Simulation summary

Compound	Space group	System	Method	Remark	Result	lab value
In₈Te₃Se₃S₂	P3m1	+2.4% uniaxial strain along [1-100]	optB88-vdW	-	strain energy 2.690 meV/atom; applied uniaxial stress (σ > 0 for tension) 1.086 GPa	-
antimony	P6₃/mmc	-	PBE+D3(BJ)	doubtful	ΔE relative to R-3m 178.5 meV/atom	-
HfZrCSe	R3m	-1.2% biaxial strain in the (0001) plane	WC	-	strain energy 4.779 meV/atom; average in-plane normal stress (+ tensile, − compressive) -3.939 GPa	-
cobalt aluminate	Fd-3m	-	PBE+U	-	largest single-site spin moment (m_max) 2.721 μB	ordered moment = 1.9 μB (spinel, for Co, collinear, along [001])
2H-gallium(II) sulfide	-	-	GW (G0W0@PBE)	-	calculated band gap 2.44 eV	band gap = 2.59 eV (beta polytype, hexagonal, 77 K)
CsLiCoF4	P4/mmm	at 1.5 GPa	DFT (r2SCAN)	-	calculated band gap 0.00 eV	-
TiSe	P63/mmc	-	PET-OMAD-S (machine-learned potential)	-	formation energy per atom -1.20 eV per atom	TiSe (phase not stated): formation enthalpy = -222 kJ/mol, or -1.15 eV/atom (298.15 K, provisional value, uncertainty 42 kJ/mol, phase homogeneity range uncertain, calorimetry)
BiSbTe3	-	sheet	vdW-DF-cx	doubtful	ionization potential 5.20 eV	-
orthorhombic calcium bromide	-	+0.5% uniaxial strain along [010]	DFT-PBEsol	-	V/N 32.0 Å³/atom	unstrained CaBr2 (Pnnm): volume = 32.74 Å³/atom (diffraction)
Pb₃Hf₂TiO₉	P4/mmm	at 4 GPa	r2SCANh	-	calculated minimum vertical band gap 2.787 eV	-
BiPd	P2₁/c	-	DFT-PBEsol	-	V/N 21.1 Å³/atom	BiPd (P63/mmc): volume = 22.04 Å³/atom (diffraction)
Ta₃Ga	Pm-3n	-	DFT-PBEsol	-	V/N 17.0 Å³/atom	-
HfSiCSn	Cm	at 0.5 GPa	DFT-PBEsol	-	lattice parameter a 25.11 Å; cell length b 3.148 Å; lattice constant c 5.468 Å; ρ 7.926 g/cm^3; nearest-neighbor distance averaged over all atoms 2.208 Å; d_avg (Hf site to first-shell neighbours) 2.987 Å	-
Mg₂SnSiN₄	I-4	-	PET-OMat-S+D3(BJ) (machine-learned potential)	-	G_Hill 77.00 GPa; polycrystalline Young's modulus (Hill) 197.1 GPa; second-order elastic constant C11 226.8 GPa; second-order elastic constant C12 101.0 GPa; second-order elastic constant C13 126.4 GPa; second-order elastic constant C33 182.3 GPa	-
SrHfCO	R3m	-0.8% biaxial strain in the (0001) plane	DFT-PBEsol	-	strain energy 1.840 meV/atom; average in-plane normal stress (+ tensile, − compressive) -2.531 GPa	-
K₄SnS₄	P-43m	-	PET-MAD-S 1.6 (machine-learned potential)	-	G_Hill 11.13 GPa; polycrystalline Young's modulus (Hill) 28.10 GPa; second-order elastic constant C11 39.55 GPa; second-order elastic constant C12 9.79 GPa; second-order elastic constant C44 9.15 GPa	-